Computed values

Task: estimate the PBE0@PBE result for CdO6P2 (C2/c).
Answer: calculated band gap 6.54 eV

Q: What does r²SCANh give for epsilon-FeSi ((111)-plane biaxial strain: -1%) (remark: doubtful: the step to a band edge, which was taken from another method's bands, may not hold here)?
A: The calculated band gap is 0.99 eV.
Measurements on unstrained FeSi (P213) find a band gap of 0.06 eV (electrical transport).

Task: estimate the revPBE result for AuPdSn8 (C222) (uniaxial strain ε = +1.5% along [010]).
Answer: calculated band gap 0.00 eV

Task: estimate the HSE06 result for GaN6Sc2Y3 (P3m1) ((11-20)-plane biaxial strain: +1.6%).
Answer: calculated band gap 1.24 eV

Task: estimate the HSE06@PBE result for PbAl2ZrO6 (P4/mmm).
Answer: calculated band gap 3.28 eV

Q: What does r2SCAN give for HfO2 (P4_2/nmc)?
A: The calculated band gap is 5.23 eV.
In experiments on HfO2 (phase not stated), the band gap is 5.8 eV.

Q: What does PW91 give for tausonite (O3SrTi) (under uniaxial strain of +3% in the [111] direction, other dimensions fixed)?
A: The calculated band gap is 1.70 eV.
As measured, unstrained O3SrTi (Pm-3m) has a band gap of 3.1 eV (powder, diffuse reflectance).

Q: What does RPBE give for CTa (P6_3/mmc)?
A: The calculated band gap is 0.00 eV.

Task: estimate the PBEsol result for a sheet of BiSbSe3 (+2.4% biaxial strain in its plane).
Answer: calculated band gap 0.27 eV

Task: estimate the PBEsol result for KY3S3TeSe (P-6).
Answer: calculated band gap 1.06 eV

Q: What does PBEsol give for WMoGeSi3 (Cm) (+2% biaxial strain in the (001) plane)?
A: The calculated band gap is 0.00 eV.

Q: What does GW (G0W0 from PBE) give for ClHg (I4/mmm)?
A: The calculated band gap is 3.75 eV.
Experiment gives it a band gap of 3.5 eV.

Q: What does HSE03 give for Ga2InO6Sc (P-3m1) (shear strain of +4.5% between the [0001] and [1-100] directions)?
A: The calculated band gap is 3.19 eV.

Q: What does HSE06@PBE give for In4SSe2Te (P3m1)?
A: The calculated band gap is 0.74 eV.

Q: What does mBJ give for H6O4PbSn3 (Fm-3m) (12 GPa)?
A: The calculated band gap is 1.23 eV.

Q: What does rVV10 give for orthorhombic GeS?
A: The calculated band gap is 1.33 eV.
When it is measured, the band gap is 1.59 eV (single crystal, room-temperature absorption).